{"compound": "ordered Sr0.5Ba0.5TiO3", "space_group": "P4/mmm", "method": "HSE03", "computed minimum vertical band gap [eV]": 3.289, "measured": "Sr0.5Ba0.5TiO3 (alloy, Pm-3m): smallest direct gap 3.96 eV (film, optical transmittance)"}
{"compound": "Lu1 O7 Sc1 Si2", "space_group": "C2", "system": "+3.6% biaxial strain in the (100) plane, other dimensions held", "method": "PBE", "conduction-band effective mass [m_e]": 2.70}
{"compound": "TiWO5 (titanium tungsten oxide)", "space_group": "Cc", "system": "+1.6% biaxial strain in the (100) plane", "method": "PET-MAD-S 1.6 (machine-learned potential)", "cell volume per atom [Å3/atom]": 11.7}
{"compound": "Hf3Ti2MoN6", "space_group": "Pm", "system": "-2.4% biaxial strain in the (010) plane", "method": "optB88-vdW", "DOS near EF (about ±0.4 eV) [states/eV per atom]": 0.402}
{"compound": "K2NaInAs2 (potassium sodium indium arsenide)", "space_group": "Ibam", "method": "PET-MAD-S 1.6+D3(BJ) (machine-learned potential)", "cell volume per atom [Å3/atom]": 28.3, "measured": "volume 29.26 Å³/atom (diffraction)"}
{"compound": "Re2MoO9", "space_group": "P4/mmm", "system": "+4.5% biaxial strain in the (110) plane, other dimensions held", "method": "LDA", "mean nearest-neighbor separation [Å]": 1.918, "minimum first-shell coordination distance d_min of Mo [Å]": 1.920, "first-shell Mo bond distance (max.) [Å]": 2.022}
{"compound": "Ge2 O6 Zr1", "space_group": "Immm", "method": "mBJ", "computed energy band gap [eV]": 2.29}
{"compound": "L12 PtFe3", "space_group": "Pm-3m", "method": "LAK", "DOS near EF (about ±0.2 eV) [states/eV per atom]": 0.897, "⟨vF⟩ [10⁵ m/s]": 2.927, "spin polarization near the Fermi level [%]": -75.61, "maximum local spin moment [μ_B]": 3.139, "measured": "ordered moment 2.7 μB (ordered fcc, for Fe)"}
{"compound": "O6 Si2 Ti1", "space_group": "C222", "system": "C222 order with 67% unlike pairs", "method": "PBE", "computed energy band gap [eV]": 4.11}
{"compound": "CdZn2O3", "space_group": "P3m1", "method": "PBE", "cell volume per atom [Å3/atom]": 13.8}
{"compound": "ScGaAl2O6 (scandium gallium aluminum oxide)", "space_group": "R32", "system": "R32 order with 75% unlike pairs", "method": "SevenNet-l3i5 (machine-learned potential)", "formation enthalpy [eV per atom]": -2.79}
{"compound": "TaNb2P3 (tantalum niobium phosphide)", "space_group": "Cm", "method": "PET-OMat-S (machine-learned potential)", "cell volume per atom [Å3/atom]": 16.1}